Simulation summary

Q: What does DFT-PBEsol give for trigonal AlInW₂O₈ (P3̄m1, No. 164)?
A: The incompressibility is 44 GPa.

Q: What does hybrid DFT (HSE06) give for tetragonal IrO₂ (P4₂/mnm, No. 136) ([100]–[001] shear strain: +1.12%)?
A: The softest optical mode frequency at q = 0 (negative if unstable) is 190.9 cm⁻¹.

Task: estimate the HSE06+BSE result for Rb4HClBr2 (P2/m).
Answer: binding energy of the first direct exciton 1.364 eV, energy of the lowest optically active exciton 3.315 eV and n_BSE(589 nm) 1.844

Q: What does DFT (LDA) give for monoclinic InGaSSe₂ (Cc, No. 9)?
A: The formation enthalpy is -0.54 eV atom⁻¹.

Q: What does SevenNet-l3i5 (machine-learned potential) give for wurtzite ZnO (P63mc)?
A: The volume per atom is 12.4 A^3/atom.
Experimentally, it has a volume of 11.90 Å³/atom (298 K, diffraction).

Task: estimate the MACE-MPA-0 (machine-learned potential) result for CaAl2S4 (P-42m).
Answer: volume per atom 25.2 A^3/atom

Task: estimate the r2SCAN+rVV10 result for trigonal Mo₃S₅Te (P31m, No. 157).
Answer: volume per atom 19.9 A^3/atom

Q: What does DFT (r2SCAN) give for tetragonal Fe₂SnSi₃ (I4mm, No. 107)?
A: The formation enthalpy is 0.04 eV atom⁻¹.

Task: estimate the EV93 result for PbAgBi (P63mc) (on the lattice of CdAgBi).
Answer: calculated bandgap 0.00 eV

Task: estimate the DFT (r2SCAN) result for orthorhombic Ta₂FeCoCu₄ (Cmmm, No. 65).
Answer: formation enthalpy 0.12 eV atom⁻¹

Task: estimate the PBEsol+D3 result for orthorhombic LiNO₂ (Amm2, No. 38).
Answer: formation enthalpy -0.91 eV atom⁻¹
Experimentally, LiNO2 (phase not stated) has a formation enthalpy of -372.4 kJ/mol, or -0.9649 eV/atom (298 K).

Q: What does PET-OMAD-S (machine-learned potential) give for tetragonal LiBa₂NTe (P4/mmm, No. 123)?
A: The volume per atom is 26.7 A^3/atom.

Q: What does DFT (r2SCAN) give for SnSi5C6 (Pmm2)?
A: The softest optical mode frequency at q = 0 (negative if unstable) is 143.4 cm⁻¹, the average lattice thermal conductivity at room temperature is 140.8 W/m-K and the directionally averaged lattice thermal conductivity at room temperature without isotope scattering is 165.0 W/m-K.

Task: estimate the WC result for orthorhombic K₂AgSb (Cmcm, No. 63) (-2.25% axial strain along [100] at fixed cross-section).
Answer: E(ε) − E(0) 2.228 meV per atom and axial stress under uniaxial loading (tensile positive) -1.002 GPa

Q: What does PBEsol0 give for β-BeO?
A: The calculated Eg (direct) is 9.736 eV.
In the lab, BeO (P63mc) shows a band gap of 10.6 eV.

Task: estimate the rVV10 result for monoclinic C₄O₆ (P2₁/c, No. 14).
Answer: formation enthalpy -0.80 eV atom⁻¹